Calculated properties

[CHGNet 0.3.0 (machine-learned potential)] LiLa2FeO6 (R-3), +2.4% (0001) biaxial strain: volume per atom = 12.1 Å^3/atom
[DFT (PBE)] CdZnS2 (P3m1), -4.5% (0001) biaxial strain: volume per atom = 21.7 Å^3/atom
[PET-OMAD-S+D3(BJ) (machine-learned potential)] In3GaSe3S (P3m1): volume per atom = 25.6 Å^3/atom
[MACE-MPA-0 (machine-learned potential)] CdMg5O6 (P3m1), P = 8 GPa: volume per atom = 12.1 Å^3/atom
[r2SCAN+rVV10] skippenite (Bi2Se2Te) (R-3m): volume per atom = 30.8 Å^3/atom; vs experiment: volume = 29.43 Å³/atom (diffraction)
[PET-OMAD-S (machine-learned potential)] TiPtSiGe (Pmc21), +3% (001) biaxial strain (remark: doubtful: it relaxed to a cell whose proportions differ from the given one's by over 8%): volume per atom = 15.8 Å^3/atom
[DFT (PBEsol)] Li2ZrTeO6 (R3): volume per atom = 10.8 Å^3/atom; vs experiment: volume = 10.69 Å³/atom (diffraction)
[DFT (PBEsol)] PbSrTiZrO6 (F-43m): volume per atom = 13.0 Å^3/atom
[SevenNet-0 (machine-learned potential)] GeSi5 (I-4m2): volume per atom = 20.9 Å^3/atom
[CHGNet 0.3.0 (machine-learned potential)] HfSnO4 (P4/mmm): volume per atom = 11.1 Å^3/atom
[DFT (PBEsol)] GaAl3Sb4 (Pmm2), at 2 GPa: volume per atom = 26.2 Å^3/atom
[r2SCAN meta-GGA] Au2CuInSn4 (P2/m), +0.75% uniaxial strain along [100]: volume per atom = 23.6 Å^3/atom
[DFT (PBEsol)] CdS (P63mc), ε_[0001] = +1.5%, uniaxial: volume per atom = 24.7 Å^3/atom; vs experiment: unstrained CdS (F-43m): volume = 24.81 Å³/atom (diffraction)
[MACE-MPA-0 (machine-learned potential)] sudburyite (PdSb) (P63/mmc): volume per atom = 21.1 Å^3/atom; vs experiment: volume = 20.10 Å³/atom (diffraction)
[DFT (PBE)] MnFePtNi9 (P3m1): volume per atom = 11.6 Å^3/atom
[PET-OMAD-S (machine-learned potential)] InGaAlP3 (P3m1), +0.75% (11-20) biaxial strain: volume per atom = 22.1 Å^3/atom
[DFT (PBEsol)] SiC (P-6m2): volume per atom = 8.9 Å^3/atom; vs experiment: SiC (R3m): volume = 10.33 Å³/atom (diffraction)
[DFT (PBE)] CuAl3 (P63/mmc): volume per atom = 15.2 Å^3/atom
[EAM (force field)] WCu5 (P6322), P = 3 GPa: volume per atom = 12.2 Å^3/atom
[DFT (PBEsol)] NbCrGe (P-62m): volume per atom = 14.3 Å^3/atom
[r2SCAN meta-GGA] alpha-Ta, ε_[110] = +2.4%, uniaxial: volume per atom = 18.3 Å^3/atom; vs experiment: unstrained Ta (Im-3m): volume = 18.01 Å³/atom (diffraction)
[PBE+D3] Ge7C (Cm): volume per atom = 20.6 Å^3/atom
[LAK] Ca2WTeO8 (I-4): volume per atom = 13.4 Å^3/atom
[DFT (PBE)] Sn7Si5 (P3m1): volume per atom = 29.4 Å^3/atom
[r2SCAN meta-GGA] Ag2SiO3 (Pmmn): volume per atom = 12.8 Å^3/atom; vs experiment: Ag2SiO3 (P212121): volume = 13.35 Å³/atom (diffraction)
[DFT (PBE)] CoNiSi4 (P4/mmm), -2.4% (001) biaxial strain: volume per atom = 12.7 Å^3/atom
[DFT (PBE)] orthorhombic TiNiSi (Pnma), P = 3 GPa: volume per atom = 13.0 Å^3/atom; vs experiment: TiNiSi (Pnma) at ambient pressure: volume = 13.19 Å³/atom (diffraction)
[PET-OMAD-S (machine-learned potential)] MoNb2CN2 (P3m1): volume per atom = 10.5 Å^3/atom
[DFT (PBE)] La2TeO6 (R-3) (remark: doubtful): volume per atom = 15.2 Å^3/atom
[PBE+U] Ca2TmMn4O8 (Amm2): volume per atom = 13.8 Å^3/atom
[DFT (PBEsol)] GeSi7 (Amm2), +0.5% (100) biaxial strain: volume per atom = 20.6 Å^3/atom
[DFT (PBE)] InGaO3 (Cm), -3% (100) biaxial strain: volume per atom = 12.4 Å^3/atom; vs experiment: unstrained InGaO3 (P63/mmc): volume = 11.42 Å³/atom (diffraction)